DFT results

Crystal	Symmetry	Method	Volume [Å³ per atom]	experimental value
celestine (SrSO4)	Pnma	r2SCAN	12.8	volume 12.83 Å³/atom (diffraction)
Co2 Ga1 Ti1	Fm-3m, No. 225	vdW-DF2	13.2	volume 12.47 Å³/atom (diffraction)